MAX-phase Mo2GaC
functional: DFT (r2SCAN)
density of states within about 0.4 eV of the Fermi energy: 0.548 states/eV per atom

NaLiO (P6_3/mmc, #194), neutral Li vacancy, 24-atom simulation cell, with respect to the elemental phases
functional: rSCAN
remark: doubtful: it includes the strain energy of another functional's geometry
ΔEf: 3.36 eV

diamond-cubic germanium
functional: DFT (LDA)
modulus of rigidity (Hill average): 54.87 GPa
polycrystalline Young's modulus (Hill): 131.4 GPa
elastic constant C11: 127.5 GPa
elastic constant C12: 45.02 GPa
elastic constant C44: 66.40 GPa
isotropic Poisson ratio (VRH): 0.198
experiment: shear modulus = 54.5 GPa (isotropic aggregate from single-crystal elastic data), Young's modulus = 130.3 GPa (cubic, 298 K), C11 = 128.9 GPa (single crystal, 300 K), C12 = 48.3 GPa (single crystal, 300 K), C44 = 67.1 GPa (single crystal, 298 K), Poisson's ratio = 0.27 (298 K)

Bi4Se3Te3 (Cm, #8), neutral Te-on-Bi antisite (site 3 of 4), 30-atom simulation cell, with respect to the elemental phases
functional: r2SCAN+D3(BJ)
ΔEf: 1.53 eV

Ga2AlN2P (Cm), Sn substituting for P (site 1 of 2), 1 in 6
functional: DFT (LDA)
remark: doubtful
net spin magnetization integrated over the cell: 0.323 μ_B
largest atomic spin magnetic moment: 0.101 μ_B

orthorhombic zinc monoantimonide
functional: DFT (PBEsol)
mean atomic volume: 23.8 A^3/atom
experiment: volume = 24.41 Å³/atom (diffraction)

WMoS4 (P-3m1, #164), neutral S-on-W antisite, 48-atom simulation cell, with respect to the elemental phases
functional: PBE+D3(BJ)
ΔEf: 5.70 eV

LuNaSSe (I41md), (110) surface, 11.9 Å film
functional: vdW-DF-cx
remark: doubtful: it includes the strain energy of another functional's geometry
surface energy σ: 0.83 J m⁻²

Ge2SiN4(0 1 0) (P2_1/m, #11), thickness t = 7.6 Å
functional: DFT (LDA)
EA: 5.25 eV

Co5O8 (F-43m)
functional: DFT (PBEsol)
remark: doubtful
density of states within about 0.4 eV of the Fermi energy: 0.664 states/eV per atom
spin polarization around the Fermi energy: -53.46 %

TiCu, (100) surface slab, t ≈ 8 Å, outermost Cu atoms replaced with Ag
functional: DFT (PBE)
average nearest-neighbor distance: 2.650 Å
vertical distance between the top and bottom atoms: 6.781 Å
first-neighbor distance from a substitutional site to the film's host atoms: 2.731 Å

L21 NbRu2Al, Ta atom occupying a Nb lattice site, substituted fraction x = 1/8
functional: DFT (LDA)
remark: doubtful: it includes the strain energy of another functional's geometry
ΔE_sub: -0.39 eV

HInO2 (Pmn21), (100) surface, 9.9 Å film
functional: PBEsol+D3(BJ)
calculated bandgap: 1.68 eV
experiment: HInO2 (Pmn21): optical gap = 3.7 eV (at an unstated temperature, by diffuse reflectance, on a powder)

Al3N2P (P3m1, #156), neutral Li interstitial defect, 24-atom simulation cell, with respect to the elemental phases
functional: PET-MAD-S 1.6 (machine-learned potential)
ΔEf: 0.33 eV

KAuF4 (potassium tetrafluoroaurate) (I4/mcm, #140), O atom occupying a F lattice site, substituted fraction x = 1/16
functional: DFT (PBEsol)
remark: doubtful: it includes the strain energy of another functional's geometry
ΔE_sub: 2.81 eV

ZnSnSb2 (zinc tin antimonide) (I-42d, #122), Ga atom occupying a Sn lattice site, substituted fraction x = 1/8
functional: DFT (PBEsol)
cell length a: 6.235 Å
unit cell dimension c: 12.58 Å
avg. dopant–NN distance (4 neighbors): 2.661 Å
volumetric strain based on volume per atom: -1.702 %

La3AgGeS7 (P6_3, #173)
functional: SCAN
electron effective mass m*: 0.98 m0

GaAl2P3 (P1, #1), Zn atom occupying an Al lattice site (site 2 of 4), substituted fraction x = 1/8
functional: DFT (r2SCAN)
remark: doubtful: it includes the strain energy of another functional's geometry
ΔE_sub: 1.64 eV

GeTiO3, sheet
functional: hybrid DFT (HSE06)
EA: 3.54 eV

perovskite potassium magnesium fluoride, Rb atom occupying a K lattice site, substituted fraction x = 1/7
functional: PET-OMat-S+D3(BJ) (machine-learned potential)
ΔE_sub: 0.20 eV

NaSbTe2(11-20) (R-3m, #166), thickness t = 10.9 Å
functional: MS2
ionization potential: 4.56 eV

Be2Br3Cl (Cm)
functional: rev-vdW-DF2
electron effective mass m*: 0.35 m0

Sn (tin) (I4/mmm, #139)
functional: DFT (r2SCAN)
mean atomic volume: 37.5 A^3/atom
experiment: Sn (I41/amd): volume = 27.05 Å³/atom (diffraction)

HfTiO4 (hafnium titanate) (Cm, #8), Nb atom occupying a Ti lattice site (6-fold site), x_Nb = 25%
functional: DFT (PBEsol)
cell length a: 12.74 Å
cell parameter along the b axis: 3.902 Å
unit cell dimension c: 6.751 Å
avg. dopant–NN distance (6 neighbors): 2.020 Å
volumetric strain based on volume per atom: 1.779 %